{"compound": "ordered AlP0.5As0.5", "space_group": "R3m", "system": "+3% uniaxial strain along [0001], other dimensions held", "method": "DFT (PBEsol)", "ε(0)": 11.3}
{"compound": "In2GaTe4", "space_group": "P3m1", "method": "vdW-DF-C09", "V/N [Å³ per atom]": 33.9}
{"compound": "CoB", "space_group": "Pnma", "system": "at 2.5 GPa", "method": "DFT (r2SCAN)", "a-axis length [angstrom]": 5.100, "cell parameter along the b axis [angstrom]": 3.037, "cell length c [angstrom]": 3.878, "mass density [g cm⁻³]": 7.711, "mean distance to the closest neighbouring atom [angstrom]": 1.947, "shortest center-to-vertex distance in the Co coordination polyhedron [angstrom]": 2.061, "experimental value": "CoB (Pnma): a = 5.243, b = 3.037, c = 3.948 Å (diffraction, on the paper's own axes); CoB (Pnma) at ambient pressure: density = 7.25 g/cm³ (single crystal, 291 K, specific gravity)"}
{"compound": "Ge2SeSO6", "space_group": "Pm", "method": "SCAN", "formation enthalpy [eV atom⁻¹]": -1.08}
{"compound": "ordered MgCuS1.5Se0.5", "space_group": "P3m1", "method": "DFT (PBEsol)", "computed electronic band gap [eV]": 0.00}
{"compound": "CoCr2O4", "space_group": "F-43m", "system": "on the lattice of CoGa2O4", "method": "DFT (PBE)", "net magnetic moment μ [μB per atom]": 0.86, "experimental value": "CoCr2O4 (Fd-3m): net moment = 0.0114 μB/atom (the net moment of a conical spiral, on a single crystal)"}
{"compound": "Ge3S2Te", "space_group": "P-3m1", "method": "DFT (PBE)", "Hill shear modulus [GPa]": 43.81, "Hill Young's modulus E_H [GPa]": 104.8, "elastic constant C11 [GPa]": 112.4, "elastic constant C12 [GPa]": 26.37, "elastic constant C13 [GPa]": 36.05}
{"compound": "SnSiO4", "space_group": "C2221", "method": "revPBE+D3(BJ)", "hole effective mass (harmonic mean over directions) [m0]": 3.710}
{"compound": "TiTaAl4", "space_group": "Amm2", "system": "-1% biaxial strain in the (010) plane", "method": "PET-OMAD-S (machine-learned potential)", "E_strain [meV per atom]": 2.380, "direction-averaged in-plane stress σ_ip (positive for tension) [GPa]": -2.218}
{"compound": "SnGeO3", "space_group": "C2/m", "system": "-0.75% biaxial strain in the (001) plane", "method": "r2SCAN+D3(BJ)", "V/N [Å³ per atom]": 13.5}
{"compound": "Pb2HfSnO6", "space_group": "P4/mmm", "method": "PBE0", "computed electronic band gap [eV]": 4.33}
{"compound": "BiAl3O6", "space_group": "Cm", "method": "DFT (PBE)", "V/N [Å³ per atom]": 12.0}
{"compound": "ordered Hg0.5Zn0.5Se", "space_group": "P-3m1", "method": "PBEsol+D3(BJ)", "CBM effective mass [m0]": 0.08}
{"compound": "InBN2", "space_group": "P3m1", "method": "DFT-LDA", "remark": "without LO-TO splitting", "ω_max(Γ) [cm⁻¹]": 1222}
{"compound": "zinc blende InP", "space_group": "F-43m", "system": "-2% uniaxial strain along [110]", "method": "PET-OMat-S (machine-learned potential)", "E_strain [meV per atom]": 2.815, "uniaxial stress (tension positive) [GPa]": -1.716}
{"compound": "NaLiNb2O6", "space_group": "R3", "system": "at 12 GPa", "method": "PET-OMAD-S+D3(BJ) (machine-learned potential)", "V/N [Å³ per atom]": 10.2}
{"compound": "Hf2Zr2N3", "space_group": "R3m", "method": "DFT (PBEsol)", "computed electronic band gap [eV]": 0.00}
{"compound": "AlBN2", "space_group": "Amm2", "system": "at 2 GPa", "method": "vdW-DF-cx", "computed direct band gap [eV]": 3.072}
{"compound": "LaGe2", "space_group": "P6/mmm", "method": "DFT (PBEsol)", "near-Fermi-level density of states (DOS, window half-width ≈ 0.2 eV) [states/eV per atom]": 0.688, "mean Fermi speed [10⁵ m/s]": 5.432}
{"compound": "ordered Ge0.75Si0.25O2", "space_group": "C2/m", "method": "SevenNet-l3i5 (machine-learned potential)", "energy relative to the ordered P2/m structure [meV per atom]": -2.483}
{"compound": "NiCoAl", "space_group": "F-43m", "system": "-2.25% biaxial strain in the (001) plane", "method": "DFT (PBEsol)", "net magnetic moment μ [μB per atom]": 0.36}
{"compound": "LaRhAs", "space_group": "I4_1md", "system": "-1.5% uniaxial strain along [110]", "method": "PW91", "near-Fermi-level density of states (DOS, window half-width ≈ 0.2 eV) [states/eV per atom]": 0.541}
{"compound": "GeSi2N4", "space_group": "Imma", "system": "-0.8% biaxial strain in the (001) plane", "method": "GFN1-xTB (tight binding)", "E_strain [meV per atom]": 1.665, "direction-averaged in-plane stress σ_ip (positive for tension) [GPa]": -3.587}
{"compound": "KIn2CP", "space_group": "P4mm", "system": "-0.75% biaxial strain in the (110) plane", "method": "DFT-LDA", "remark": "doubtful: it relaxed to a cell whose proportions differ from the given one's by over 8%", "V/N [Å³ per atom]": 23.8}
{"compound": "ordered As0.5Sb0.5Ta0.25Nb0.75Ge", "space_group": "I4mm", "method": "WC", "computed electronic band gap [eV]": 0.00}
{"compound": "V3Ni", "space_group": "Pm-3n", "method": "DFT (PBE)", "V/N [Å³ per atom]": 12.7}
{"compound": "TiO2(B)", "system": "-1.6% biaxial strain in the (001) plane", "method": "DFT (PBE)", "a-axis length [angstrom]": 12.08, "cell parameter along the b axis [angstrom]": 3.699, "cell length c [angstrom]": 6.717, "mass density [g cm⁻³]": 3.689, "mean distance to the closest neighbouring atom [angstrom]": 1.849, "shortest center-to-vertex distance in the O coordination polyhedron [angstrom]": 1.773, "experimental value": "TiO2 (C2/m): a = 12.179, b = 3.741, c = 6.525 Å (powder, diffraction, on the paper's own axes); unstrained TiO2 (TiO2(B), monoclinic, C2/m): density = 3.73 g/cm³"}
{"compound": "SrSn2As2", "space_group": "R-3m", "method": "LAK", "remark": "doubtful: the gap is so narrow that the bands may be crossed or inverted", "computed direct band gap [eV]": 0.107}
{"compound": "wurtzite BeO", "method": "MACE-MPA-0 (machine-learned potential)", "V/N [Å³ per atom]": 7.1, "experimental value": "volume = 6.90 Å³/atom (diffraction)"}
{"compound": "La2ScAlO6", "space_group": "P4/mmm", "system": "at 10 GPa", "method": "DFT (PBE)", "computed direct band gap [eV]": 3.156}
{"compound": "L12 VRh3", "system": "+1.6% uniaxial strain along [001]", "method": "DFT-LDA", "near-Fermi-level density of states (DOS, window half-width ≈ 0.2 eV) [states/eV per atom]": 0.600, "mean Fermi speed [10⁵ m/s]": 4.871, "E_strain [meV per atom]": 3.650, "uniaxial stress (tension positive) [GPa]": 5.691}
{"compound": "ordered Sn0.25Ge0.25Si0.5O2", "space_group": "Cmm2", "system": "-1.6% biaxial strain in the (100) plane", "method": "DFT (PBEsol)", "a-axis length [angstrom]": 6.178, "cell parameter along the b axis [angstrom]": 6.175, "cell length c [angstrom]": 5.681, "mass density [g cm⁻³]": 5.753, "mean distance to the closest neighbouring atom [angstrom]": 1.805, "shortest center-to-vertex distance in the Sn coordination polyhedron [angstrom]": 1.990}